Calculations on SiSSe in Ima2 with r²SCAN+rVV10 yield a volume per atom of 26.4 Å^3/atom.
Calculations on δ-AuSn ((0001)-plane biaxial strain: +2.4%) with WC yield a volume per atom of 23.4 Å^3/atom. Experimentally, unstrained AuSn (P63/mmc) has a volume of 22.35 Å³/atom (diffraction).
Calculations on Y2Ga2AlN5 in R-3m with r²SCAN+rVV10 yield a volume per atom of 11.2 Å^3/atom.
With r²SCAN, we obtain for GaBP2 in P3m1 ((10-10)-plane biaxial strain: +1.6%) a volume per atom of 16.2 Å^3/atom.
Calculations on MgZr2Ti in P4/mmm with OFR2 yield a volume per atom of 21.1 Å^3/atom.
With HSE06, we obtain for Sn2SiGe3 in Cm a volume per atom of 26.1 Å^3/atom.
Calculations on ordered AlP0.5Sb0.5 in Pmc2_1 with r²SCAN yield a volume per atom of 24.6 Å^3/atom.
With MACE-MPA-0 (machine-learned potential), we obtain for TaSi3C4 in P3m1 a volume per atom of 11.5 Å^3/atom.
With r²SCAN+rVV10, we obtain for Ge2TiF8 in C2/m a volume per atom of 14.2 Å^3/atom.
With vdW-DF3-opt2, we obtain for Sn3NO4F3 in R3 (external pressure of 10 GPa) a volume per atom of 13.2 Å^3/atom.
With vdW-DF3-opt1, we obtain for ScAuS2 in P3m1 a volume per atom of 20.2 Å^3/atom.
Calculations on CaMgIn4O8 in Pm with vdW-DF3-opt2 (remark: doubtful: it relaxed to a cell whose proportions differ from the given one's by over 8%) yield a volume per atom of 13.7 Å^3/atom.
Calculations on Y2GeS in R-3m with GGA-PBEsol yield a volume per atom of 22.5 Å^3/atom.
Calculations on arsenopyrite-type FeAsTe (ε_[010] = -2%, uniaxial) with HISS yield a volume per atom of 17.4 Å^3/atom.
Calculations on Fe2Zn2OS3 in C222 with HSE06 yield a volume per atom of 17.8 Å^3/atom.
With PET-OMat-S (machine-learned potential), we obtain for MgMnC2O6 in R-3 a volume per atom of 10.2 Å^3/atom.
Calculations on AuBiW2O8 in I-4 with WC yield a volume per atom of 13.5 Å^3/atom.
With GGA-PBEsol, we obtain for CdMgZnSSe2 in Cc (-0.75% uniaxial strain along [010]) a volume per atom of 24.2 Å^3/atom.
With PET-OMat-S (machine-learned potential), we obtain for NaRhS2 in P-3m1 a volume per atom of 18.2 Å^3/atom.
Calculations on Cr3Ge in Pm-3n with LDA yield a volume per atom of 11.2 Å^3/atom.
With HSE12s, we obtain for La3SnN in Pm-3m a volume per atom of 26.6 Å^3/atom.
With PET-OMat-S (machine-learned potential), we obtain for ordered Cs1.5Rb0.5S in P-4m2 (external pressure of 1 GPa) a volume per atom of 42.2 Å^3/atom.
With GGA-PBEsol, we obtain for La2O3 in P-3m1 (external pressure of 8 GPa) a volume per atom of 15.0 Å^3/atom. Measurements on La2O3 (Ia-3) at ambient pressure find a volume of 18.62 Å³/atom (diffraction).
Calculations on AgLiZnTe2 in P3m1 with optB86b-vdW yield a volume per atom of 24.4 Å^3/atom.
With r²SCAN, we obtain for MnCo2Al4 in R-3m (remark: not the ground state) a volume per atom of 13.2 Å^3/atom.
Calculations on K4HClBr2 in P2/m with HSE06 yield a volume per atom of 32.7 Å^3/atom.
With GGA-PBEsol, we obtain for Ca2NiAuIn4 in Amm2 a volume per atom of 22.0 Å^3/atom.
Calculations on HfTiSe2Te2 in P3m1 ((0001)-plane biaxial strain: +1%) with rVV10 yield a volume per atom of 27.4 Å^3/atom.
Calculations on Au3Cu in Pm-3m (-3% uniaxial strain along [111]) with r²SCAN+D3(BJ) yield a volume per atom of 16.0 Å^3/atom. When unstrained Au3Cu (Pm-3m) is measured, the volume is 15.58 Å³/atom (diffraction).
Calculations on LuSi in Cmcm with vdW-DF2 yield a volume per atom of 21.1 Å^3/atom.
Calculations on ordered SrSb0.5As2.5 in Cm with vdW-DF2 yield a volume per atom of 30.3 Å^3/atom.
Calculations on MgZr3P in Pm-3m with HSE06 yield a volume per atom of 23.4 Å^3/atom.